{"formula": "Au₂NiO₂Se₂Sr₂", "sg": "I4/mmm", "xc": "DFT (PBEsol)", "net magnetization [μB per atom]": 0.0}
{"formula": "Ir₂Mg₃RhSn₃", "sg": "P6̄2m", "case": "constrained to the Mg₃Ir₂RhGa₃ lattice", "xc": "HSE12s+SOC", "calculated band gap [eV]": 0.0}
{"formula": "AlBP₂", "sg": "P3m1", "case": "uniaxially strained by +2% along [112̄0], zero transverse strain", "xc": "SCAN0", "calculated band gap [eV]": 2.0}
{"formula": "VMoSi2C4", "sg": "P3m1", "xc": "r2SCAN-L", "ΔHf [eV atom⁻¹]": 0.0}
{"formula": "ordered Sr₀.₅Ca₀.₅SnTe₁.₅S₀.₅", "sg": "Pm", "xc": "r2SCAN meta-GGA", "remark": "doubtful", "n_avg (long-wavelength limit, mean over directions)": 2.996}
{"formula": "CdMnS2", "sg": "Pmm2", "xc": "MACE-MPA-0 (machine-learned potential)", "remark": "not the ground state", "B0 [GPa]": 48}
{"formula": "LuOsSi₃", "sg": "I4mm", "xc": "optPBE-vdW", "lowest zone-center optical phonon frequency (negative if imaginary) [1/cm]": 84.55}
{"formula": "ordered CaSe₀.₅Te₀.₅", "sg": "R3̄m", "xc": "MS1", "volume [A^3/atom]": 30}
{"formula": "Zr2In2N", "sg": "R-3m", "xc": "DFT (PBEsol)", "lowest zone-center optical phonon frequency (negative if imaginary) [1/cm]": 53.04}
{"formula": "Br₆Cs₂Pu", "sg": "P3̄m1", "xc": "HSE06 hybrid DFT", "net magnetization [μB per atom]": 0.4}
{"formula": "Ge₂Nb", "sg": "Fddd", "xc": "DFT (PBEsol)", "remark": "without LO-TO splitting", "top zone-centre optical mode [1/cm]": 279}
{"formula": "CaCoFeP₂", "sg": "I4̄m2", "xc": "PBEsol+DMFT", "maximum long-time d-shell magnetic moment in the paramagnetic phase [μB]": 0.268, "largest equal-time local magnetic moment of any d shell [μB]": 1.679, "mass enhancement m*/m": 1.320}
{"formula": "CsF₆Fr₂Sc", "sg": "I4/m", "xc": "r2SCAN meta-GGA", "highest Γ-point phonon frequency of the simulation cell [1/cm]": 494.2}
{"formula": "LuRu₂Si₂Y", "sg": "P4mm", "xc": "r2SCAN meta-GGA", "bulk resistivity at room temperature [μΩ·cm]": 44}
{"formula": "CaKRbSe₄Zn₂", "sg": "Cm", "xc": "DD-RSH-CAM+SOC", "calculated band gap [eV]": 3.5}
{"formula": "Sc2Ge", "sg": "P4/nmm", "xc": "HSE12s", "calculated band gap [eV]": 0.0}
{"formula": "ordered Sn₀.₁₂₅Si₀.₈₇₅", "sg": "Amm2", "case": "constrained to the GeSi₇ lattice", "xc": "GFN1-xTB (tight binding)", "electronic DOS in a window of about ±0.2 eV centered on the Fermi energy [states/eV per atom]": 0.039}
{"formula": "HfSe₃", "sg": "P2₁/m", "xc": "rVV10", "remark": "without LO-TO splitting", "top zone-centre optical mode [1/cm]": 259, "measured": "highest zone-centre phonon 295 cm⁻¹ (298 K, Ag mode, Raman)"}
{"formula": "LaNaSSe", "sg": "R3m", "xc": "EV93", "CBM effective mass [m0]": 0.85}
{"formula": "H₆K₂Sn", "sg": "P3̄m1", "xc": "DFT-LDA", "remark": "doubtful", "mean electronic dielectric constant ε∞": 4.170, "n_avg (long-wavelength limit, mean over directions)": 2.042}
{"formula": "As₂PbZn", "sg": "R3m", "xc": "HSE06 hybrid DFT", "remark": "doubtful: it includes the strain energy of another functional's geometry", "ΔHf [eV atom⁻¹]": -0.1}
{"formula": "η-AuSn4", "sg": "Ccce", "case": "+0.8% uniaxial strain along [001]", "xc": "DFT (PBEsol)", "volume [A^3/atom]": 25, "measured": "unstrained AuSn4 (Aea2): volume 24.84 Å³/atom (diffraction)"}
{"formula": "Ba₂O₆TaTl", "sg": "Fm3̄m", "xc": "SCAN+rVV10", "volume [A^3/atom]": 15}
{"formula": "Cu6AlGa", "sg": "P-6m2", "xc": "PET-MAD-S 1.6 (machine-learned potential)", "VRH shear modulus G [GPa]": 65.70, "modulus of elasticity (Hill average) [GPa]": 168.7, "C11 [GPa]": 218.6, "C12 [GPa]": 101.9, "C13 [GPa]": 70.57, "C33 [GPa]": 249.2}
{"formula": "GaS", "sg": "R3̄m", "case": "ε_[112̄0] = -2%, uniaxial", "xc": "LDA (VWN)", "calculated minimum direct band gap [eV]": 1.529, "measured": "GaS (3-layer polytype, R-3m): band gap 2.55 eV (film, room-temperature photoluminescence)"}
{"formula": "Rh3AsP", "sg": "I212121", "xc": "HSE06 hybrid DFT", "remark": "doubtful: the cell and its end members may not have kept one structure", "mixing energy relative to Rh₃P₂ and Rh₃As₂ in the P4̄m2 structure [meV/atom]": 3.430}
{"formula": "CdMgPbSe₄Zn", "sg": "I4̄", "case": "ε_[110] = -1%, uniaxial", "xc": "r2SCAN meta-GGA", "strain energy [meV/atom]": 0.108, "uniaxial tensile stress (negative in compression) [GPa]": -0.122}
{"formula": "CrLuOY₂", "sg": "P4/mmm", "case": "under 15 GPa", "xc": "HSE06 hybrid DFT", "calculated band gap [eV]": 0.0}
{"formula": "ordered In₀.₄Ga₀.₆As₀.₄Sb₀.₆", "sg": "R3m", "case": "-1% biaxial strain parallel to (101̄0)", "xc": "DFT (PBEsol)", "strain energy [meV/atom]": 1.653, "half-trace of the in-plane stress tensor (compression negative) [GPa]": -0.995}
{"formula": "RbNaTeBr4Cl2", "sg": "C2", "xc": "AM05", "remark": "doubtful: it includes the strain energy of another functional's geometry", "ΔHf [eV atom⁻¹]": -1.1}
{"formula": "Cu₃GaHf₂", "sg": "R3̄m", "xc": "OFR2", "electronic DOS in a window of about ±0.2 eV centered on the Fermi energy [states/eV per atom]": 0.843, "spin polarisation near the Fermi level [%]": 40.38, "largest on-site spin moment [μB]": 0.597}
{"formula": "In3AlP2As2", "sg": "Amm2", "xc": "HSE06 hybrid DFT", "ΔHf [eV atom⁻¹]": -0.4}